Formula; Space group; Case; Theory; Calculated band gap E_g [eV]; measured
tetragonal ordered Hf0.2Zr0.8; I4/m, No. 87; -; r2SCAN+SOC; 0.00; -
hexagonal CsLuO2; P63/mmc, No. 194; -; HSE06; 4.01; -
monoclinic CoCu2Al3; C2/m, No. 12; -; HSEsol; 0.00; -
TiNiSi4; R-3m; +0.75% uniaxial strain along [11-20]; HSE06; 0.00; -
hexagonal ordered Si0.5Sn0.5; P-6m2, No. 187; +1.6% equibiaxial strain in (0001); B3PW91; 0.80; -
orthorhombic TaCoIrAl; Pmmm, No. 47; at the lattice parameters of TaRuIrAl; PBEsol; 0.00; -
tetragonal SrIn4; I4/mmm, No. 139; at the lattice parameters of KIn4; PBEsol; 0.00; -
tetragonal ordered Cs0.5Rb0.5CdP; P4mm, No. 99; under biaxial strain of +1.6% in the (001) plane, other dimensions fixed; PBEsol0+SOC; 1.69; -
PtCd2; Cmcm; on the lattice of PtAg2; TM; 0.00; -
monoclinic Sn2Se5; C2/m, No. 12; -; HSE06; 1.35; -
monoclinic Sc2SSe2; C2/m, No. 12; -; r2SCAN+D3(BJ); 0.92; -
Y3Sc2Ga2N7; I4/mmm; on the lattice of Y3Sc2In2N7; r2SCAN; 0.50; -
tetragonal LaRuIrB2; I-4m2, No. 119; at the lattice parameters of LaRuCoB2; HSE12s; 0.00; -
normal spinel magnesium aluminate; -; under biaxial strain of -3% in the (110) plane, other dimensions fixed; mBJ; 7.98; -
tetragonal BaIr2BAs; I4mm, No. 107; -; r2SCAN; 0.00; -
tetragonal TiIr4; I4/m, No. 87; -; AM05; 0.00; -
NaInTiF6; P312; -; r2SCAN+SOC; 2.62; -
tetragonal Ta2IrPtCu2Al2; P-4m2, No. 115; at the lattice parameters of Zr2IrPtCu2Al2; TM; 0.00; -
LiBeP; P4/nmm; -; LDA; 1.41; -
tetragonal ordered Cd0.5Zn0.5S; P-4m2, No. 115; uniaxial strain ∥ [001]: +0.8%; GLLB-SC; 2.69; -
orthorhombic Hf2Nb2N3; Imm2, No. 44; at the lattice parameters of Hf2W2N3; HSE12; 0.00; -
monoclinic AlGaSSe2; Cc, No. 9; -; HSE06; 3.01; -
chalcopyrite MgSiAs2; I-42d; +1.8% shear strain between [001] and [100]; LDA; 1.17; unstrained MgSiAs2 (I-42d): optical gap = 1.83 eV (at an unstated temperature)
hexagonal lithium zinc arsenide; P63/mmc, No. 194; -; HSE06; 1.72; LiZnAs (F-43m): band gap = 1.51 eV (300 K, optical absorption edge)
rhombohedral B2AsSb; R3m, No. 160; -; HSE06; 1.28; -
trigonal MgZn2Te3; P3m1, No. 156; at the lattice parameters of MgCd2Te3; M06; 1.96; -
cubic BeCuP; F-43m, No. 216; -; GW (G₀W₀@r2SCAN); 1.15; -
tetragonal RhCu2Al3; P4/mmm, No. 123; -; LDA; 0.00; -
MnCo2Sn; Fm-3m; +3% biaxial strain in the (001) plane, other dimensions held; r2SCAN; 0.00; -
tetragonal SrSe3; P-421m, No. 113; at the lattice parameters of SrS3; GW (G₀W₀@HSE06); 2.16; -
HgCd3O4; Pmmm; -1.5% uniaxial strain along [010]; BEEF-vdW; 0.00; -
rhombohedral Zr2Ti2Ru; R-3m, No. 166; -; PBEsol; 0.00; -